{"formula": "SrYAg₂", "sg": "P4/mmm, no. 123", "case": "constrained to the SrCaAg₂ lattice", "xc": "DFT-PBEsol", "electrical resistivity at 300 K [uOhm cm]": 22.0}
{"formula": "BeZnSeTe", "sg": "Pmm2", "case": "+1% uniaxial strain along [001]", "xc": "DFT-HSE06", "theoretical E_gap [eV]": 2.32}
{"formula": "MgCdPb₂N₄", "sg": "I4̄, no. 82", "xc": "DFT-r2SCAN", "density ρ [g/cm^3]": 7.851, "mean nearest-neighbor separation [Å]": 2.143, "a [Å]": 5.051, "cell parameter along the c axis [Å]": 10.07, "average N-site bond length (4 nearest neighbors) [Å]": 2.186}
{"formula": "LiO", "sg": "P42/mnm", "case": "at 20 GPa", "xc": "TM", "mean atomic volume [Å³/atom]": 7.0, "observed": "LiO (P63/mmc) at ambient pressure: volume = 8.37 Å³/atom (diffraction)"}
{"formula": "RaAu2Cl6", "sg": "Immm", "xc": "optB86b-vdW", "D(E) averaged from about 0.2 eV below to about 0.2 eV above EF [states/eV per atom]": 0.172}
{"formula": "scheelite SrWO₄", "sg": "I4₁/a, no. 88", "xc": "DFT-HSE06", "mean atomic volume [Å³/atom]": 14.8}
{"formula": "YScHf₂Ag₂", "sg": "P1̄, no. 2", "xc": "AM05", "remark": "doubtful: it includes the strain energy of another functional's geometry", "ΔH_mix relative to ScHfAg (Cmcm) and YHfAg (Cmcm) [meV/atom]": 9.378}
{"formula": "cubic CdSe", "sg": "F4̄3m, no. 216", "case": "+1.2% equibiaxial strain in (110)", "xc": "DFT-HSE06", "theoretical E_gap [eV]": 1.41, "observed": "unstrained CdSe (zincblende, F-43m): band gap = 1.7 eV (300 K)"}
{"formula": "Fe₇Al₂", "sg": "P3̄m1, no. 164", "case": "+2.4% equibiaxial strain in (0001)", "xc": "HSE12s", "theoretical E_gap [eV]": 0.00}
{"formula": "K2CaPbO4", "sg": "P2/m", "xc": "EV93", "average electron effective mass [m_e]": 0.42}
{"formula": "Zn₅Tl₂S₈", "sg": "I4̄m2, no. 119", "xc": "PET-OMat-S (machine-learned potential)", "mean atomic volume [Å³/atom]": 22.8}
{"formula": "stannite Cu₂CdSnS₄", "sg": "I4̄2m, no. 121", "xc": "r²SCAN+D3(BJ)+SOC", "formation energy per atom [eV per atom]": -0.58}
{"formula": "GaAlSb₂", "sg": "P2₁/m, no. 11", "xc": "DFT-PBEsol", "Voigt–Reuss–Hill shear modulus [GPa]": 26.22, "polycrystalline Young's modulus (Hill) [GPa]": 67.04, "Poisson's ratio (Voigt–Reuss–Hill average)": 0.278, "empirically predicted hardness HV [GPa]": 3.960, "longitudinal sound velocity vl (polycrystalline) [km/s]": 4.208, "transverse elastic wave velocity in the polycrystal [km/s]": 2.332, "observed": "Al0.5Ga0.5Sb (alloy, F-43m): Knoop hardness = 335 kgf/mm² (polycrystal)"}
{"formula": "MnFe₅", "sg": "P2/m, no. 10", "xc": "DFT-r2SCAN", "remark": "doubtful: the cell isn't fully relaxed", "theoretical E_gap [eV]": 0.00}
{"formula": "Ca₄N₄SeS", "sg": "C2, no. 5", "xc": "DFT-HSE06", "formation energy per atom [eV per atom]": -1.06}
{"formula": "cubic perovskite BaRuO₃", "xc": "DFT (LDA)", "wavenumber of the lowest-lying optical phonon at the Brillouin zone centre (negative if imaginary) [cm-1]": 148.1}
{"formula": "RbAgTl₂BrCl₃", "sg": "Pm, no. 6", "xc": "EV93", "average electron effective mass [m_e]": 0.43}
{"formula": "GaAlSeS", "sg": "P3m1, no. 156", "xc": "PET-OMAD-S+D3(BJ) (machine-learned potential)", "mean atomic volume [Å³/atom]": 21.5}
{"formula": "V2TiMoSi4", "sg": "Pm", "xc": "DFT-PBEsol", "D(E) averaged from about 0.2 eV below to about 0.2 eV above EF [states/eV per atom]": 0.864, "Voigt–Reuss–Hill shear modulus [GPa]": 80.86, "polycrystalline Young's modulus (Hill) [GPa]": 212.1, "Poisson's ratio (Voigt–Reuss–Hill average)": 0.311, "longitudinal sound velocity vl (polycrystalline) [km/s]": 7.335, "transverse elastic wave velocity in the polycrystal [km/s]": 3.838}
{"formula": "Pb₆SSe₅", "sg": "C2/m, no. 12", "case": "-1% equibiaxial strain in (100)", "xc": "PET-OMat-S (machine-learned potential)", "mean atomic volume [Å³/atom]": 29.3}
{"formula": "K₂CdCl₄", "sg": "C2/m, no. 12", "xc": "PET-OMAD-S (machine-learned potential)", "mean atomic volume [Å³/atom]": 26.7}
{"formula": "Ru₂CoAl₃", "sg": "P3̄m1, no. 164", "xc": "DFT-r2SCAN", "formation energy per atom [eV per atom]": -0.67}
{"formula": "LaCoNiP₂", "sg": "I4̄m2, no. 119", "case": "+2% equibiaxial strain in (001)", "xc": "DFT-PBEsol", "magnetization M [μB/atom]": 0.16}
{"formula": "ScHfSnN", "sg": "P6̄m2, no. 187", "xc": "rSCAN", "mean atomic volume [Å³/atom]": 16.6}